Computed values

When Na3Al2O4F in R-3m is calculated with DFT (r2SCAN), the volume is 9.7 Å³ per atom.
In the lab, TlAuCl4 (C2/c) shows a volume of 28.26 Å³/atom (diffraction). We ran r²SCAN+rVV10 on TlAuCl4 in C2/c and found that its volume is 27.1 Å³ per atom.
We ran DFT (r2SCAN) on PdPt2In6 in P-3m1 and found that its width of the hyperbolic range of photon energy is 0.00 eV, its chroma C* is 20, its lightness L* is 82, its redness a* is 10, its yellowness b* is 17 and its least plasma energy over polarisations is 7.34 eV.
When Li3CoF5 in P-1 is calculated with r²SCAN+U, the volume is 9.8 Å³ per atom.
We ran DFT (r2SCAN) on RaCO3 in R3m and found that its density is 5.83 g/cm³, its energy above competing phases is 17 meV/atom and its cohesive energy is 5.89 eV/atom.
We ran DFT (r2SCAN) on Ra2PtGa in R3m and found that its volume is 40.8 Å³ per atom.
We ran DFT (r2SCAN) on L12 Ni3Cu and found that its formation energy is 0.05 eV per atom.
We ran r²SCAN, for the best-conducting or the mean polarisation on HfSn2 in P6222 (wavelength: 633, thickness: 10) and found that its energy of the lowest plasmon for the best-conducting or the mean polarisation is 14.94 eV.
We ran r²SCAN, quasi-harmonic to first order on PrAgSn in P63mc and found that its mean linear thermal expansion at 300 K by r2SCAN is 14.5 10⁻⁶/K, its mean linear thermal expansion from 300 to 1000 K by r2SCAN is 14.8 10⁻⁶/K, its mean Grüneisen parameter at 300 K by r2SCAN is 1.90 and its thermal pressure coefficient at 300 K by r2SCAN is 2.98 MPa/K.
We ran evGW0 on LiBH4 in Pnma and found that its calculated band gap is 10.99 eV.
When RbIrAs in P4/nmm is calculated with linear response in r²SCAN, the electron-phonon coupling λ is 0.33.
In experiments on ThOSe (P4/nmm), the volume is 19.10 Å³/atom (diffraction). We ran DFT (r2SCAN) on thorium oxyselenide in P4/nmm and found that its volume is 19.2 Å³ per atom.
In experiments on IrSbAs (phase not stated), the band gap is 0.4 eV (ceramic, approximate thermal gap, sintered sample, data up to 800 K, resistivity versus temperature). We ran hybrid DFT (HSE06) on IrSbAs in P21/c and found that its calculated band gap is 0.58 eV.
When Pt3Ga5Si in P3m1 is calculated with r²SCAN, from the optical spectrum, the plasma energy of the free electrons is 6.85 eV.
When Zr10ReSb5 in I422 is calculated with DFT (r2SCAN), the volume is 21.9 Å³ per atom.
When SrY2Si3O10 in P4/mmm is calculated with DFT (r2SCAN), the calculated band gap is 3.59 eV.
When SrBeO2 in Cmce is calculated with DD-r²SCANH with spin-orbit coupling, the calculated band gap is 7.68 eV.
We ran DFT (r2SCAN) on Zr2WC2P in P3m1 and found that its density is 8.43 g/cm³, its cohesive energy is 7.01 eV/atom and its states at Fermi level is 0.513 per eV per atom.
We ran DFT-PBEsol on GaAl3 in Pm-3m and found that its rise of pressure for each kelvin at fixed volume and 300 K by PBEsol is 5.22 MPa/K.
Experimentally, RhGe1.5Se1.5 (alloy, skutterudite-type, ordered anions, R-3) has a density of 7.03 g/cm³ (298 K, X-ray density). We ran r²SCAN+rVV10 on ternary skutterudite Rh2Ge3Se3 in R-3 and found that its density is 7.00 g/cm³, its energy above competing phases is -49 meV/atom and its cohesive energy is 4.55 eV/atom.
We ran r²SCAN+rVV10 on KNa2PO4 in I-42m and found that its magnetic moment is 0.00 μB per atom.
We ran DFT (r2SCAN) on BaPdP in P63/mmc and found that its calculated band gap is 0.00 eV.
We ran r²SCAN+rVV10 on TlYO in P4/nmm and found that its density is 8.40 g/cm³, its energy above competing phases is 12 meV/atom, its cohesive energy is 5.50 eV/atom and its states at Fermi level is 0.32 per eV per atom.
When ZnNiF6 in R-3 is calculated with r²SCAN+U, the shear modulus is 37 GPa and the Young's modulus is 88 GPa.